DFT results

r²SCAN predicts that BaPdGe<sub>3</sub> (I4mm, #107) has a volume of 21.8 Å³ per atom.
r²SCAN gives Pd<sub>6</sub>Ag<sub>3</sub>Ge (P2<sub>1</sub>/m, #11) a volume of 15.7 Å³ per atom.
r²SCAN predicts that La<sub>32</sub>GeN<sub>31</sub> (Pm-3m, #221) has a volume of 19.0 Å³ per atom.
r2SCAN+rVV10 predicts that AsS<sub>2</sub> (C2/m, #12) has a volume of 21.5 Å³ per atom.
r2SCAN+rVV10 gives Nb2MoO6 (P21/c) a volume of 11.4 Å³ per atom.
r²SCAN gives Y<sub>4</sub>BSe<sub>3</sub> (R-3m, #166) a volume of 23.0 Å³ per atom.
r2SCAN+rVV10 predicts that delafossite LaCuO<sub>2</sub> has a volume of 17.9 Å³ per atom. In experiments on it, the volume is 18.10 Å³/atom (diffraction).
r²SCAN predicts that Ca<sub>6</sub>Ge<sub>2</sub>O (P2<sub>1</sub>/c, #14) has a volume of 25.1 Å³ per atom.
r²SCAN gives Pd<sub>8</sub>AgAu<sub>2</sub> (C2/m, #12) a volume of 15.6 Å³ per atom.
r²SCAN predicts that Ho<sub>2</sub>NiIn (P4/mmm, #123) has a volume of 22.2 Å³ per atom.
r2SCAN+rVV10 predicts that α-germanium monotelluride has a volume of 27.2 Å³ per atom. In experiments on GeTe (Fm-3m), the volume is 27.27 Å³/atom (diffraction).
r²SCAN predicts that Sm<sub>8</sub>Pd<sub>7</sub>Sb<sub>17</sub> (I-4m2, #119) (no spin) has a volume of 24.5 Å³ per atom.
r²SCAN predicts that ScPtGe (Pnma, #62) has a volume of 17.4 Å³ per atom.
r²SCAN gives RuNb15N20 (Cm) a volume of 11.2 Å³ per atom.
r²SCAN predicts that Cs<sub>8</sub>Cd<sub>8</sub>In<sub>7</sub>TiF<sub>48</sub> (P-1, #2) has a volume of 17.9 Å³ per atom.
r²SCAN predicts that Mg<sub>6</sub>Pt<sub>5</sub>Cu (P2/m, #10) has a volume of 15.4 Å³ per atom.
HSEsol predicts that Tl<sub>24</sub>Hg<sub>7</sub>BeBr<sub>40</sub> (I-4m2, #119) has a volume of 31.5 Å³ per atom.
r2SCAN+rVV10 gives anti-bixbyite calcium nitride a volume of 18.4 Å³ per atom.
r2SCAN+U gives NiGa7Mo8O32 (Fmm2) a volume of 10.6 Å³ per atom.
HSE06 predicts that CdGe<sub>2</sub>O<sub>5</sub> (Cmcm, #63) has a volume of 11.8 Å³ per atom.
r2SCAN+rVV10 predicts that Ga3AlSb4 (P-43m) has a volume of 28.7 Å³ per atom.
r²SCAN gives Ti<sub>16</sub>GeSi<sub>31</sub> (C2, #5) a volume of 14.0 Å³ per atom.
r²SCAN predicts that ScRh<sub>2</sub>Sn<sub>2</sub> (Pmmn, #59) has a volume of 19.1 Å³ per atom.
r2SCAN+rVV10 predicts that In<sub>2</sub>Te<sub>2</sub>Se (Cc, #9) has a volume of 34.0 Å³ per atom.
r²SCAN predicts that PrMg<sub>2</sub>Ni<sub>8</sub>Pd (R-3m, #166) has a volume of 13.9 Å³ per atom.
PBE0 predicts that Ba<sub>8</sub>Sr<sub>23</sub>CaO<sub>32</sub> (P4/mmm, #123) has a volume of 18.1 Å³ per atom.
r2SCAN+rVV10 predicts that pyrochlore-type lanthanum zirconate has a volume of 14.2 Å³ per atom. Experimentally, it has a volume of 14.26 Å³/atom (diffraction).
r²SCAN predicts that ScInTe<sub>3</sub> (Cmc2<sub>1</sub>, #36) has a volume of 34.4 Å³ per atom.
r2SCAN+rVV10 predicts that Au2GeSe2S (Cmc21) has a volume of 23.5 Å³ per atom.
PBEsol predicts that Ti3IrN (Imma) has a volume of 13.3 Å³ per atom.
r²SCAN predicts that Ba<sub>2</sub>MgO<sub>3</sub> (C2/c, #15) has a volume of 17.7 Å³ per atom.
r2SCAN+rVV10 predicts that K<sub>3</sub>SiTe<sub>3</sub> (C2/m, #12) has a volume of 36.6 Å³ per atom. In the lab, it shows a volume of 37.13 Å³/atom (diffraction).